Q: What does PET-MAD-S 1.6 (machine-learned potential) give for cubic ordered Mg₂Si₀.₅Ge₀.₅O₄ in F4̄3m, #216?
A: The arithmetic mean of the Voigt and Reuss shear moduli is 116.8 GPa, the E_VRH is 285.6 GPa, the maximum zone-centre phonon frequency ω_max of the modelled cell is 779.5 1/cm, the mixing energy relative to Mg₂SiO₄ and Mg₂GeO₄ in the Fd3̄m structure is 4.324 meV atom⁻¹, the VRH Poisson's ratio is 0.223 and the longitudinal sound velocity vl (polycrystalline) is 9.063 km/s.

Task: estimate the MACE-MPA-0 (machine-learned potential) result for tetragonal ordered Mg₀.₅Zn₀.₅Lu in P4/mmm, #123.
Answer: wavenumber of the lowest-lying optical phonon at the Brillouin zone centre (negative if imaginary) 58.62 1/cm

Task: estimate the DFT (PBEsol) result for β-cristobalite SiO₂ in I4̄2d, #122.
Answer: arithmetic mean of the Voigt and Reuss shear moduli 28.30 GPa, E_VRH 59.07 GPa, ΔE relative to P41212 -2.43 meV atom⁻¹, longitudinal sound velocity vl (polycrystalline) 5.228 km/s and transverse sound velocity vt of the polycrystalline aggregate 3.612 km/s
Experimentally, SiO2 (amorphous) has a Young's modulus of 75 GPa (fibre) and a transverse speed of sound of 3.8 km/s (298 K). Experimentally, SiO2 (amorphous, fused quartz) has a longitudinal speed of sound of 5.96 km/s. Experimentally, SiO2 (amorphous, vitreous) has a shear modulus of 31 GPa (298 K).

Q: What does HSE06 hybrid DFT give for CsHTe in P21/m?
A: The calculated bandgap is 3.39 eV.

Q: What does r2SCAN meta-GGA give for monoclinic MgCd₂BeS₄ in Pm, #6?
A: The average volume per atom is 21.7 Å^3/atom.

Q: What does DFT (PBEsol) give for orthorhombic ordered Ge₀.₂₅Si₀.₇₅O₂ in Cmmm, #65?
A: The average volume per atom is 8.2 Å^3/atom.

Q: What does MS-B86bl give for monoclinic ordered GeS₀.₅Te₁.₅ in Cm, #8 (+1.6% biaxial strain parallel to (001)) (remark: doubtful: a label or description may not fit the structure that was computed)?
A: The calculated bandgap is 0.37 eV.

Task: estimate the HSEsol result for orthorhombic TiVW₂ in Cmmm, #65.
Answer: average volume per atom 14.9 Å^3/atom

Task: estimate the DFT-LDA result for orthorhombic CaH₂.
Answer: calculated bandgap 2.73 eV

Task: estimate the LAK result for tetrataenite (NiFe) (+1.5% biaxial strain parallel to (110)).
Answer: average volume per atom 12.0 Å^3/atom
In experiments on unstrained NiFe (P4/mmm), the volume is 11.49 Å³/atom (diffraction).

Task: estimate the EV93 result for BaPdF6 in Fm-3m.
Answer: calculated Eg^dir 2.334 eV

Q: What does HSE06 hybrid DFT give for rhombohedral ordered Mg₀.₄Zn₀.₆S₀.₈Te₀.₂ in R3m, #160 (+1.5% biaxial strain parallel to (0001))?
A: The strain perpendicular to the (0001) plane is -0.908 %.

Q: What does DFT (PBEsol) give for InGa4P2As3 in R3m (+1.2% biaxial strain in the (0001) plane)?
A: The wavenumber of the lowest-lying optical phonon at the Brillouin zone centre (negative if imaginary) is 41.21 1/cm.

Q: What does SOGGA11 give for tetragonal ordered YTaGe₀.₅Si₀.₅ in P4mm, #99?
A: The electronic density of states near the Fermi level (within about 0.2 eV) is 0.998 states/eV per atom.

Task: estimate the r2SCAN meta-GGA result for orthorhombic Hf₂CuB₂ in Cmmm, #65.
Answer: density 11.60 g/cm³, mean distance to the closest neighbouring atom 2.198 Å, a-axis lattice constant 3.134 Å, lattice parameter b 11.62 Å, c-axis length 3.477 Å and ⟨d⟩ from the Hf site to its 6 NNs 2.492 Å

Q: What does evGW0@r²SCAN give for monoclinic NaBO₂ in Cc, #9?
A: The calculated Eg^dir is 7.738 eV.